DFT results

At the DFT-PBEsol level, Ca2NbSnO6 (I4/m) (at 7.5 GPa) shows a volume of 12.1 Å³ per atom.
According to DFT-PBEsol, K2PdH4 (I4/mmm) has a volume of 18.1 Å³ per atom.
Experiment gives NiBr2 (R-3m) at ambient pressure a volume of 24.21 Å³/atom (diffraction). At the DFT (LDA) level, NiBr2 (R-3m) (at 3 GPa) shows a volume of 20.1 Å³ per atom.
According to DFT-PBEsol, Li2Cl3 (R-3c) has a volume of 18.5 Å³ per atom.
At the MACE-MPA-0 (machine-learned potential) level, ordered PbS0.75Se0.25 (R-3m) (at 6 GPa) shows a volume of 25.4 Å³ per atom.
According to DFT-PBE, Ba3HfO5 (I4/mcm) has a volume of 19.3 Å³ per atom.
At the Tersoff (force field) level, ordered Si0.5Ge0.5 (P3m1) (+0.8% biaxial strain in the (0001) plane) shows a volume of 21.5 Å³ per atom.
According to MACE-MPA-0 (machine-learned potential), tin(IV) nitride (Sn3N4) (P63/m) (at 20 GPa, started as P63) has a volume of 13.3 Å³ per atom.
At the EAM (force field) level, Mo2CuNiAl8 (P4/mmm) shows a volume of 20.0 Å³ per atom.
According to DFT-PBEsol, MoTiN2 (P4/mmm) (at 2.5 GPa) has a volume of 9.5 Å³ per atom.
At the r2SCAN+rVV10 level, WSSe (P-6m2) shows a volume of 19.3 Å³ per atom.
According to rVV10, WMo3Se2Te6 (P3m1) (-1.5% uniaxial strain along [0001]) has a volume of 24.9 Å³ per atom.
Experiment gives Ni2CuSn (Fm-3m) at ambient pressure a volume of 13.05 Å³/atom (diffraction). At the DFT-r2SCAN level, Ni2CuSn (F-43m) (at 6 GPa) shows a volume of 12.6 Å³ per atom.
As measured, unstrained MgAg (Pm-3m) has a volume of 18.16 Å³/atom (diffraction). At the vdW-DF-C09 level, B2 MgAg (Pm-3m) (-0.75% biaxial strain in the (111) plane) shows a volume of 17.6 Å³ per atom.
At the MACE-MPA-0 (machine-learned potential) level, ordered ZnGe0.5Si0.5N2 (P21) (+1.5% biaxial strain in the (001) plane) shows a volume of 11.5 Å³ per atom.
According to WC, ordered Ga0.5Al0.5Sb (P-4m2) has a volume of 28.9 Å³ per atom.
According to vdW-DF-C09, Cs2SiCl2F4 (I4/mmm) (+0.5% biaxial strain in the (110) plane) has a volume of 20.4 Å³ per atom.
According to DFT-PBE, ordered Cd0.5Zn0.5Se (Pmc21) has a volume of 26.6 Å³ per atom.
At the DFT-PBE level, Cd4CF4 (I4/mmm) shows a volume of 14.2 Å³ per atom.
At the DFT-PBEsol level, SrLiSn (P63/mmc) (+1% biaxial strain in the (0001) plane) shows a volume of 27.8 Å³ per atom.
According to Stillinger-Weber (force field), ordered Hg0.5Cd0.5Se (P63mc) has a volume of 27.9 Å³ per atom.
At the DFT-PBE level, Ta3SbSe10 (Pm) shows a volume of 31.6 Å³ per atom.
As measured, CaH2 (Pnma) at ambient pressure has a volume of 11.98 Å³/atom (diffraction). At the DFT-PBE level, calcium hydride (CaH2) (Fm-3m) (at 16 GPa) shows a volume of 10.5 Å³ per atom.
According to DFT (LDA), IrNi3Ge2Si2 (Pm) (+1% biaxial strain in the (001) plane) has a volume of 13.0 Å³ per atom.
In the lab, unstrained LaAlO3 (Pm-3m) shows a volume of 11.08 Å³/atom (diffraction). At the DFT-r2SCAN level, LAO (LaAlO3) (Imma) (+2.4% biaxial strain in the (001) plane) shows a volume of 11.3 Å³ per atom.
At the MACE-MPA-0 (machine-learned potential) level, K2FeCoSe4 (C2) (-1.2% biaxial strain in the (001) plane) shows a volume of 26.4 Å³ per atom.
At the WC level, ordered CdSe0.5Te0.5 (P3m1) shows a volume of 30.9 Å³ per atom.
According to MACE-MPA-0+D3(BJ) (machine-learned potential), cubic perovskite CsCaF3 (Pm-3m) (-2% biaxial strain in the (001) plane) has a volume of 18.4 Å³ per atom.
At the r2SCAN+rVV10 level, NbW2MoTe8 (P-6m2) shows a volume of 26.1 Å³ per atom.
According to DFT-PBE, HfTi3NbN5 (R3m) (-1% biaxial strain in the (0001) plane) has a volume of 10.2 Å³ per atom.
At the DFT-PBE level, MnCu4Al5 (Imma) shows a volume of 13.5 Å³ per atom.
According to DFT-PBEsol, L12 Pd3Fe (Pm-3m) has a volume of 14.0 Å³ per atom.